Computed values

We ran r2SCAN on the (100) surface plane of TeO3 (Pnna, No. 52) (outermost layer 2 O, subsurface O, from the bulk band edges) and found that its ionization energy is 10.19 eV.

When the (20-1) surface plane of barium selenide BaSe2 (C2/c, No. 15) (outermost layer Se, subsurface Ba, from the bulk band edges) is calculated with r2SCAN+rVV10, the ionization energy is 4.16 eV.

We ran HSE06 on the (11-1) surface plane of MnFe(BO3)2 (P-1, No. 2) (outermost layer 2 O, subsurface MnFeB2O2, from the bulk band edges) and found that its ionization energy is 7.66 eV.

We ran r2SCAN+rVV10 on the (210) surface plane of B1 NaBr (outermost layer a half-occupied layer of NaBr, subsurface NaBr, from the bulk band edges) and found that its ionization energy is 6.64 eV.

We ran HSE06 on the (001) surface plane of Cr2XeF10 (P-1, No. 2) (outermost layer F, subsurface CrF, F, F, Xe and F, from the bulk band edges) and found that its ionization energy is 9.50 eV.

We ran r2SCAN on the (10-10) surface plane of potassium gold fluoride KAuF6 (R-3m, No. 166) (outermost layer F, subsurface 2 F and KAu, from the bulk band edges) and found that its ionization energy is 9.59 eV.

When the (210) surface of Zn3BeTe4 (P-43m) (ending in Be (out of ZnBe) over Te, half a plane of Zn and Te, from the bulk band edges) is calculated with r2SCAN+rVV10, the ionization energy is 5.17 eV.

When the (010) surface of Sr5In2P6 (Pbam) (ending in P over Sr, In and P, from the bulk band edges) is calculated with HSE06, the ionization energy is 3.93 eV.

We ran r2SCAN on the (010) surface plane of Ba2Cu(OH)6 (P21/c, No. 14) (outermost layer H, subsurface a half-occupied layer of O4H2 and BaH, from the bulk band edges) and found that its ionization energy is 4.64 eV.

When the (001) surface plane of Bi2O2(SO4) (C2/c, No. 15) (outermost layer Bi, subsurface O, from the bulk band edges) is calculated with r2SCAN, the ionization energy is 5.95 eV.

When the (111) surface of Ca7NbSi2N9 (P21/m) (ending in N over 5 Ca, from the bulk band edges) is calculated with HSE06, the ionization energy is 3.60 eV.

We ran r2SCAN on the (311) surface plane of half-Heusler ErPtSb (outermost layer a half-occupied layer of Er, subsurface Pt, from the bulk band edges) (remark: 4f levels left out) and found that its ionization energy is 3.59 eV.

We ran r2SCAN on the (101) surface plane of chalcopyrite BeSnAs2 (I-42d, No. 122) (outermost layer Sn, subsurface As, from the bulk band edges) and found that its ionization energy is 4.98 eV.

When the (10-10) surface plane of dysprosium aluminum chloride DyAl3Cl12 (P3112, No. 151) (outermost layer 2 Cl, subsurface 2 Cl (out of DyCl2), 2 Al, 2 Cl, 2 Cl, 2 Cl and Dy2Cl6, from the bulk band edges) is calculated with HSE06 (remark: 4f levels left out), the ionization energy is 9.33 eV.

We ran HSE06 on the (001) surface plane of copper nickel oxide Cu2NiO3 (Pmmn, No. 59) (outermost layer Ni, subsurface O and 2 Cu, from the bulk band edges) and found that its ionization energy is 4.85 eV.

We ran r2SCAN on the (110) surface plane of antifluorite Mg2Si (outermost layer Mg2Si, subsurface Mg2Si, from the bulk band edges) and found that its ionization energy is 4.03 eV.

When the (010) surface plane of C8H8BF2LiN2O4 (P21/m, No. 11) (outermost layer O (out of ON), subsurface O, C, LiBF2, C, O, ON, C, 2 H, C, C, 2 H, 2 H, C, C, 2 H, C, ON, O, C, LiBF2, C, O, ON and C, from the bulk band edges) is calculated with HSE06, the ionization energy is 9.59 eV.

We ran r2SCAN+rVV10 on the (010) surface plane of Zn5Te4S (Imm2, No. 44) (outermost layer Te, subsurface Zn and Zn, from the bulk band edges) and found that its ionization energy is 5.25 eV.

When the (100) surface plane of Sc-Rh-Zn compound ScRhZn4 (F-43m, No. 216) (outermost layer 2 Zn, subsurface Sc, from the bulk band edges) is calculated with r2SCAN, the ionization energy is 4.32 eV.

When the (110) surface plane of B2 BaSe (outermost layer BaSe, subsurface BaSe, from the bulk band edges) is calculated with r2SCAN+rVV10, the ionization energy is 4.11 eV. In the lab, BaSe (cubic, Fm-3m) shows an ionisation energy of 4.7 eV (298 K, photoelectric threshold).

We ran r2SCAN on the (110) surface plane of MgCdSi2P4 (I-4, No. 82) (outermost layer P, subsurface MgSi, from the bulk band edges) and found that its ionization energy is 5.57 eV.

We ran HSE06 on the (11-1) surface plane of AgGaTeSe (Cc, No. 9) (outermost layer Te, subsurface Ga, from the bulk band edges) and found that its ionization energy is 5.56 eV.

We ran r2SCAN+U on the (100) surface plane of Tutton salt Rb2Ni(SeO4)2·6H2O (outermost layer O, subsurface O and RbH3, from the bulk band edges) and found that its ionization energy is 6.86 eV.

We ran HSE06 on the (110) surface plane of Rb2TeO3 (C2/m, No. 12) (outermost layer O, subsurface Te, Rb and O, from the bulk band edges) and found that its ionization energy is 5.79 eV.

When the (101) surface of ottemannite Sn2S3 (Pnma) (ending in Sn over half a plane of S and 2 S, from the bulk band edges) is calculated with HSE06, the ionization energy is 5.04 eV. As measured, Sn2S3 (Pnma) has an ionisation energy of 4.66 eV (single crystal, XPS valence band edge and secondary electron cutoff).

We ran HSE06 on the (20-1) surface plane of Cs2GeSe3 (C2/m, No. 12) (outermost layer Cs, subsurface Se, from the bulk band edges) and found that its ionization energy is 3.84 eV.

When the (100) surface plane of monoclinic Ca2Nb2O7 (outermost layer a half-occupied layer of O, subsurface Nb, from the bulk band edges) is calculated with HSE06, the ionization energy is 7.46 eV.

When the (10-12) surface of LaCuZnP2 (P3m1) (ending in P over LaCu, from the bulk band edges) is calculated with r2SCAN, the ionization energy is 3.70 eV.

When the (001) surface of CaCuF4 (I4/mcm) (ending in half a plane of Cu over 2 F, from the bulk band edges) is calculated with r2SCAN, the ionization energy is 7.57 eV.

We ran r2SCAN on the (111) surface plane of HP2-SiS2 (P21/c, No. 14) (outermost layer S, subsurface Si and 4 S, from the bulk band edges) and found that its ionization energy is 6.95 eV.

We ran HSE06 on the (110) surface plane of Cu2ZnSiSe2S2 (C2, No. 5) (outermost layer a half-occupied layer of Se, subsurface Cu, from the bulk band edges) and found that its ionization energy is 6.21 eV.

We ran r2SCAN on the (0001) surface plane of rhombohedral YOF (R-3m, No. 166) (outermost layer F, subsurface Y, from the bulk band edges) and found that its ionization energy is 6.80 eV.